Simulation summary

Calculations on NaTl2InF6 (Fm-3m) with r2SCAN yield a G of 23 GPa and an E-modulus of 59 GPa. With PBE, we obtain for LiTi2B6 (P6/mmm) a mass density of 3.62 g/cm^3, an energy above the lowest-energy combination of other phases of 89 meV atom⁻¹, a cohesive energy of the solid of 6.21 eV/atom and a density of states at the Fermi energy of 0.17 per eV per atom. With r²SCAN with spin-orbit coupling, we obtain for tetragonal thallium indium diselenide (I4/mcm) an electronic band gap Eg at the r²SCAN+SOC level of 0.73 eV. Measurements on it find a band gap of 1.12 eV (thermal gap from electrical transport). Calculations on Li2ZrSiO5 (P4/nmm) with r²SCAN+D4 yield a mass density of 3.62 g/cm^3 and an energy above the lowest-energy combination of other phases of 61 meV atom⁻¹. With a Pourbaix diagram (r²SCAN, with tabulated energies of ions and oxides), we obtain for BaNi2V2O8 (R-3) (pH: 8) a Gibbs free energy relative to the stable Pourbaix phases at 0.9 V and pH 8 of 0.01 eV/atom, a mole fraction of constituent elements other than O and H leached or evolved as gas at 0.9 V, pH 8 of 20 % and a V(O-containing solid products)/V(parent) at pH 8, E = 0.9 V of 0.8. Calculations on KLaFe2O6 (P4/mmm) with r2SCAN yield a magnetic moment of 0.00 μ_B/atom. With r²SCAN+D4, we obtain for molybdenum oxytetrachloride (P-1) a lattice energy (E_latt) of 100.7 kJ mol⁻¹. With PBE, we obtain for potassium perchlorate (I-42m) a cell volume per atom of 18.4 Å3/atom. In experiments on KClO4 (Pnma), the volume is 14.80 Å³/atom (120 K, diffraction). Calculations on SrTe2O7 (Imma) with r2SCAN yield a ΔEf of -1.52 eV/atom. Calculations on Sr2YTaO6 (R-3) with DD-r²SCANH with spin-orbit coupling yield a computed band gap Eg of 6.52 eV. When Sr2YTaO6 (P21/c) is measured, the band gap is 4.7 eV (powder, diffuse reflectance). With r²SCAN+U, we obtain for calcium ferrite (I-4) a mass density of 3.36 g/cm^3 and an energy above the lowest-energy combination of other phases of 110 meV atom⁻¹. In the lab, CaFe2O4 (Pnma) shows a density of 4.68 g/cm³. With r2SCAN, we obtain for CuIrS2 (Pnma) a cell volume per atom of 16.1 Å3/atom. With r2SCAN, we obtain for NaAgMnTe2 (P3m1) a magnetic moment of 0.00 μ_B/atom. With PBE, we obtain for FeF4 (R-3) a highest magnetic moment on any atom of 2.81 Bohr magnetons, a magnetization of 0.00 T and an energy of the lowest non-ferromagnetic order relative to the ferromagnetic state of -22 meV per magnetic atom. With r²SCAN+rVV10, we obtain for Pb2BiO2I3 (P4mm) a cell volume per atom of 27.6 Å3/atom. Calculations on Rb2KScF6 (R3) (compare: structure) with PBEsol yield a volume V from the PBE functional revised for solids (PBEsol) of 19.24 Å3/atom and an E_f (PBEsol) of -3.290 eV/atom. Measurements on Rb2KScF6 (P21/c) find a volume of 18.16 Å³/atom (150 K, diffraction). With r²SCAN+rVV10, we obtain for LaAcCl6 (P-1) a ΔEf of -2.91 eV/atom. Calculations on MnPtO4 (Fdd2) with a test of r²SCAN+U's magnetic order (no splitting calculated) yield a mean AM spin splitting at the HSE06 level of 0.000 eV. Calculations on Eu2ZnSb2 (Pmmn) with r2SCAN yield a compression modulus of 40 GPa. In experiments on Eu2ZnSb2 (P63/mmc), the bulk modulus is 42 GPa (polycrystal, ultrasonic pulse echo). Calculations on Be3B14 (R3m) with r²SCANh yield a cell volume per atom of 7.1 Å3/atom. With r2SCAN, we obtain for MnFeSi (P-62m) a highest magnetic moment on any atom of 3.16 Bohr magnetons, a magnetization of 1.60 T, an absolute value of the spin polarization at EF of 55 % and an energy of the lowest non-ferromagnetic order relative to the ferromagnetic state of 101 meV per magnetic atom. With PBE, we obtain for 1:2 ordered perovskite barium magnesium niobate a cell volume per atom of 14.0 Å3/atom. As measured, Ba3MgNb2O9 (P-3m1) has a volume of 13.64 Å³/atom (diffraction). Calculations on V7Rh (Im-3m) with r2SCAN yield a cell volume per atom of 13.2 Å3/atom. With PBE, we obtain for sc arsenic a magnetic moment of 0.00 μ_B/atom. With r2SCAN, we obtain for rhombohedral double perovskite lanthanum nickel manganite a highest magnetic moment on any atom of 2.63 Bohr magnetons, a magnetization of 0.50 T and an energy of the lowest non-ferromagnetic order relative to the ferromagnetic state of 25 meV per magnetic atom. In experiments on La2NiMnO6 (double perovskite), the ordered moment is 3 μB (ceramic, for Mn, neutron diffraction). In experiments on La2NiMnO6 (double perovskite, P21/c), the saturation moment per atom is 0.496 μB (ceramic, low temperature). With HSE06, we obtain for RhPo6Cl3 (R-3c) a computed band gap Eg of 1.02 eV. Calculations on ThOs (Cmcm) with PBE yield a magnetic moment of 0.00 μ_B/atom. Calculations on Bi3O4Br (P4/mmm) with r²SCAN+rVV10 yield a mass density of 8.94 g/cm^3, an energy above the lowest-energy combination of other phases of -7 meV atom⁻¹ and a cohesive energy of the solid of 3.89 eV/atom. Calculations on LaBC5 (C2) with r2SCAN yield a magnetic moment of 0.00 μ_B/atom. With HSE06, we obtain for LiLuSe2 (R-3m) a computed minimum direct band gap of 3.85 eV. With DD-r²SCANH with spin-orbit coupling, we obtain for RbBi2IF6 (Imm2) a computed band gap Eg of 4.56 eV. Calculations on lithium perchlorate (I-4) with HSE06 yield a cell volume per atom of 16.2 Å3/atom. In experiments on LiClO4 (Pnma), the volume is 12.05 Å³/atom (diffraction).